Calculated properties

We ran r2SCAN on ZrGeO4 in I41/amd, #141 (+1% biaxial strain in the (001) plane) and found that its strain along the (001) plane normal is -0.637 %.
When Lu2Ge2O7 in Fd-3m, #227 (on the lattice of Lu2Si2O7) is calculated with PBEsol (remark: doubtful: two programs disagree under PBEsol), the calculated E_g^dir is 4.698 eV.
When Y3GaN in Pm-3m, #221 is calculated with r2SCAN, the ρ(300 K) is 27.1 uOhm cm.
When YZnPO in R-3m, #166 (+6.75% shear strain between [1-100] and [11-20]) is calculated with r2SCAN+rVV10, the E_strain is 14.82 meV per atom and the shear stress is 4.306 GPa.
When Mo2IrSi3 in P4/mmm, #123 is calculated with rev-vdW-DF2, the average volume per atom is 13.7 A^3/atom.
We ran PBEsol on Cd6ZnSe3Te4 in R3m, #160 and found that its E_form is -0.45 eV per atom.
We ran HSE06 on infinite-layer SrCuO2 (+4.5% shear strain between [110] and [001]) (remark: without LO-TO splitting) and found that its maximum zone-center phonon frequency (no LO-TO splitting) is 510 cm⁻¹. Experiment gives unstrained SrCuO2 (Cmcm) a highest zone-centre phonon of 580 cm⁻¹ (single crystal, polarized far-infrared reflectivity fit).
We ran r2SCAN on Cs2Rb2HFBr2 in P2/m, #10 and found that its density ρ is 3.611 g/cm^3, its mean NN distance is 3.144 Å, its lattice parameter a is 7.969 Å, its b-axis lattice constant is 4.640 Å, its c lattice constant is 8.104 Å and its conventional-cell β is 108.9 °.